Within v2-sregTM, the lead silver zinc phosphide Pb3Ag2Zn2P4 [P-3m1] is found to have a theoretical band gap of 0.00 eV. YCuPb [P63/mmc] was studied in HSE12s+SOC, where its theoretical band gap equals 0.00 eV. Within rMS-RPBEl, Ru3RhPt2 intermetallic [P3m1] is found to have a theoretical band gap of 0.00 eV. Ta2RuPt intermetallic [Cmmm] (-1.6% axial strain in the [001] direction) was studied in GGA-PBEsol, where its theoretical band gap equals 0.00 eV. Within HSE, Si [I4/mmm] is found to have a theoretical band gap of 0.00 eV. In the lab, Si (diamond cubic, Fd-3m) shows a band gap of 1.12 eV (300 K, absorptance spectroscopy with Tauc analysis). Within HSE06+D3, C14H4S12 [P-1] is found to have a theoretical band gap of 2.13 eV. Within LDA, MoCo3Si5 [I-4m2] is found to have a theoretical band gap of 0.00 eV. the tantalum tungsten nitride TaW2N3 [R32] was studied in HSE, where its theoretical band gap equals 0.00 eV.